## ordered SrIn$_{0.8}$Al$_{0.2}$ (space group P4/mmm)
SevenNet-l3i5 (machine-learned potential) results
remark: without LO-TO splitting
highest phonon wavenumber at q = 0 (without LO–TO splitting): 143 cm⁻¹

## YSc$_{2}$InN$_{4}$ (space group P2/m)
PBEsol results
minimum first-shell coordination distance d$_{min}$ of N: 2.231 Å
maximum first-shell N–neighbour separation r$_{max}$: 2.393 Å

## ordered InP$_{0.5}$Sb$_{0.5}$ (space group R$\bar{3}$m)
BLYP results
calculated E$_{gap}$: 0.0 eV

## NiCuAl2 (space group R3m)
EAM (force field) results
remark: doubtful: it relaxed to a cell whose proportions differ from the given one's by over 8%
frequency of the lowest Γ-point optical mode (negative values denote imaginary frequencies): 83.61 cm⁻¹

## TiSiO4 (space group C2), +1.5% biaxial strain in the (001) plane
TPSS results
calculated E$_{gap}$: 4.0 eV

## InCuO (space group C2/c), at 8 GPa
PBE+D3(BJ) results
remark: doubtful: it relaxed to a cell whose proportions differ from the given one's by over 8%
V/N: 16 A^3/atom

## rock-salt MgTe, -1% uniaxial strain along [111]
PET-OMAD-S+D3(BJ) (machine-learned potential) results
E$_{strain}$: 0.531 meV atom⁻¹
σ$_{uniaxial}$ (tensile > 0): -0.702 GPa

## HCrO$_{2}$ (space group Cmcm)
r2SCAN+rVV10 results
remark: doubtful: it includes the strain energy of another functional's geometry
ΔE$_{f}$: -1.9 eV/atom
experimental value: Cr2O3(H2O) (phase not stated): formation enthalpy = -358 kcal/mol (298 K)

## CoPt2NiAl4 (space group Amm2)
PET-OMat-S (machine-learned potential) results
isotropic shear modulus μ (Hill approximation): 37.03 GPa
VRH-averaged elastic modulus E: 103.3 GPa

## LaYAl$_{2}$O$_{6}$ (space group P$\bar{3}$m1)
PBEsol results
frequency of the lowest Γ-point optical mode (negative values denote imaginary frequencies): 100.9 cm⁻¹

## YAlO$_{3}$ (space group R32)
PBEsol results
V/N: 11 A^3/atom
experimental value: YAlO3 (P63/mmc): volume = 12.34 Å³/atom (diffraction)

## ordered W$_{0.5}$Mo$_{0.5}$O$_{3}$ (space group Pmc2$_{1}$)
r2SCAN+rVV10 results
remark: doubtful: it includes the strain energy of another functional's geometry
ΔE$_{f}$: -2.1 eV/atom

## Sr$_{2}$TiHfO$_{6}$ (space group I4/m)
PBE results
mass density: 6.293 g/cm³
mean distance to the closest neighbouring atom: 2.124 Å
lattice parameter a: 5.679 Å

## ordered Ta$_{3}$Ge$_{0.5}$Si$_{0.5}$ (space group Pm$\bar{3}$)
r2SCAN results
V/N: 17 A^3/atom

## HfFeNO (space group R3m)
PBEsol results
density of electronic states g(E) within roughly 0.2 eV on either side of the Fermi level: 0.509 states/eV per atom
average v$_{F}$: 1.942 10⁵ m/s
spin polarisation near the Fermi level: -99.98 %
maximum site-projected spin moment: 2.889 μB

## TaS$_{2}$, 2D sheet
r2SCAN results
E$_{vac}$ − E$_{F}$: 5.2 eV

## Ti$_{3}$CN$_{2}$ (space group Immm), -0.8% biaxial strain in the (001) plane
PET-OMAD-S (machine-learned potential) results
V/N: 9 A^3/atom

## AuBS$_{2}$ (space group I$\bar{4}$2d)
PBE results
remark: doubtful
Au-site bond length averaged over the 4 nearest neighbours: 2.509 Å

## LiAg (space group P3m1), +1% uniaxial strain along [11-20]
PBE results
density of electronic states g(E) within roughly 0.2 eV on either side of the Fermi level: 0.342 states/eV per atom
average v$_{F}$: 9.545 10⁵ m/s

## TaReS2Se2 (space group P-6m2)
PBE+D3(BJ) results
ΔE$_{f}$: -0.6 eV/atom

## NbMo$_{3}$As$_{4}$ (space group Pm)
PBEsol results
V/N: 16 A^3/atom

## ordered Mg$_{0.5}$Zn$_{0.5}$O (space group P4/mmm)
PBEsol results
V/N: 10 A^3/atom

## Sr$_{3}$CdF$_{8}$ (space group Pm$\bar{3}$m)
PBEsol results
remark: doubtful: it includes the strain energy of another functional's geometry
ΔE$_{f}$: -3.5 eV/atom

## ordered Zr$_{0.2}$Ti$_{0.8}$N (space group I4/m), +2.4% uniaxial strain along [100]
r2SCAN+rVV10 results
density of electronic states g(E) within roughly 0.2 eV on either side of the Fermi level: 0.438 states/eV per atom